r²SCAN run on ScFeAl2(110) surface (P4/mmm), 4.1 Å thin film finished: work function = 3.69 eV
HSE12s+SOC run on LuCuO3(100) surface (Pnma), 9.1 Å thin film finished: electron affinity = 5.10 eV
DSH run on majindeite (Mg2Mo3O8) finished: calculated widest gap near the Fermi level = 2.277 eV, calculated gap between filled and empty levels = 2.277 eV
LDA run on Y6Ru5Ag, slab cut parallel to the (001) plane, ~7 Å slab cut parallel to {110} of the cubic parent structure, with Fe occupying the outermost Ru sites finished: density of states within about 0.2 eV of the Fermi level = 1.769 states/eV per atom, spin polarisation near the Fermi level = -62.57 %, largest spin moment on one atom = 2.245 μB
HSE run on Ti2Ta5 (I4/mmm), neutral C interstitial, 35-atom cell finished: density of states within about 0.4 eV of the Fermi level = 1.045 states/eV per atom
vdW-DF-cx run on SnTiO3 (P-1), Ga substituting for Ti, 1 in 6 (remark: doubtful: it includes the strain energy of another functional's geometry) finished: substitution energy = 4.67 eV
rVV10 run on BSe (P-3m1), freestanding sheet, 2 monolayers finished: electron affinity = 3.07 eV
PET-MAD-S 1.6 (machine-learned potential) run on In3P2As (Pm), neutral In(As) defect (site 2 of 2), 24-atom host supercell, chemical potentials taken from the elemental phases finished: defect formation energy = 2.53 eV
r2SCAN+rVV10 run on YbAl2 (Fd-3m), Cd substituting for Al, 1 in 16 finished: density of states within about 0.4 eV of the Fermi level = 3.074 states/eV per atom
LDA run on TiMn2Pt3(010) surface (Cmmm), 11.8 Å thin film (remark: not the ground state) finished: net moment = 1.20 μB/atom
r²SCAN run on Cr3GaTiSe8 (R3m), neutral Se interstitial, 26-atom cell finished: calculated gap between filled and empty levels = 0.000 eV
PET-OMat-S (machine-learned potential) run on HfNi2Cu(100) surface (I4/mmm), 7.5 Å thin film finished: surface energy = 2.02 J/m2
r2SCAN+D4 run on In3GaAl3N7 (R3m) finished: calculated widest gap near the Fermi level = 0.889 eV, calculated gap between filled and empty levels = 0.889 eV
r²SCAN run on Sc3CuO(110) surface (Cmcm), 6.3 Å thin film finished: work function = 2.98 eV
r2SCAN+D3(BJ) run on ordered WS0.5Se1.5 (Pmm2), As(Se) defect (site 1 of 3), 1/12 substitution finished: lattice constant a = 3.270 Å, lattice constant b = 12.83 Å, lattice constant c = 5.662 Å, mean distance from the doped site to its 3 nearest neighbours = 2.524 Å, change in volume per atom = -0.496 %
r²SCAN run on K2RuF2Cl4 (C2/m), neutral V(Ru) defect, 36-atom host supercell finished: calculated widest gap near the Fermi level = 0.347 eV, calculated gap between filled and empty levels = 0.000 eV
PBEsol+DMFT run on helvine (Be3Mn4Si3O12S) (remark: not the ground state) finished: largest lasting moment of a d shell in the paramagnet = 4.859 μB, largest instantaneous moment of a d shell = 4.873 μB
r²SCAN run on Sr7Pd2Ag2 (Imm2), neutral Ag vacancy (8-fold site), 33-atom cell finished: mean outward shift of the defect site's first shell of neighbours = 0.043 Å, largest shift of a host atom = 0.076 Å
HSE06+D3(BJ) run on Ta3MoS7Se (R3m), neutral Ta vacancy (site 3 of 3), 36-atom cell, from the pure elements (remark: doubtful: it includes the strain energy of another functional's geometry) finished: defect formation energy = 6.81 eV
r2SCAN+SOC run on Zr6PdTe2 (P-62m) finished: density of states within about 0.2 eV of the Fermi level = 0.510 states/eV per atom
r²SCAN run on YSi2 (P6/mmm) (remark: doubtful: the k-mesh, or the interpolation on it, may be too coarse) finished: lattice constant a = 4.081 Å, lattice constant c = 3.980 Å; vs lab value: a = 3.85, c = 4.14 Å (diffraction)
PET-MAD-S 1.6 (machine-learned potential) run on Pd7SiAl8 (I4/mmm), close pair finished: interaction energy of the pair (negative for attraction) = 0.107 eV
HSE run on LaPd4B (P6/mmm), neutral V(Pd) defect (6-fold site), 36-atom host supercell, chemical potentials taken from the elemental phases (remark: doubtful: it includes the strain energy of another functional's geometry) finished: defect formation energy = 1.77 eV
MACE-MPA-0 (machine-learned potential) run on L12 Ni3Fe (Pm-3m), Zr substituting for Fe, 1 in 8 finished: substitution energy = -0.53 eV
r2SCAN+D3(BJ) run on Pt2Pd7(11-20) surface (P-31m), 9.5 Å thin film finished: surface energy = 2.28 J/m2
GGA-PBEsol run on CaRhCoP2 (I-4m2), neutral Co-on-Rh antisite, 25-atom cell, from the pure elements finished: defect formation energy = 0.06 eV
HSE run on ordered SrTe1.5Se1.5 (Cm) finished: volume = 29.1 Å³/atom
HSEsol run on Ca2BiAs (P4/mmm), (110) surface, 12.5 Å film (remark: doubtful: it includes the strain energy of another functional's geometry) finished: surface energy = 0.53 J/m2
r²SCAN run on DyAgSi (P-62m) finished: net moment = 1.63 μB/atom
PET-MAD-S 1.6 (machine-learned potential) run on LiAgMoO4 (I-4) finished: bulk modulus = 43 GPa
HSE12s run on CsCl-type VTc(110) surface, 8.5 Å thin film finished: calculated band gap = 0.00 eV
GW (G0W0 from HSE06) run on Ag2HgGeSe2Te2 (C2), Na(Ag) defect, 1/8 substitution finished: calculated widest gap near the Fermi level = 0.539 eV, calculated gap between filled and empty levels = 0.539 eV